Computed values

Formula	Space group	Functional	Average volume per atom [Å³ per atom]	experiment
BaAgSb	P63/mmc	DFT-HSE06	31.9	volume = 30.99 Å³/atom (diffraction)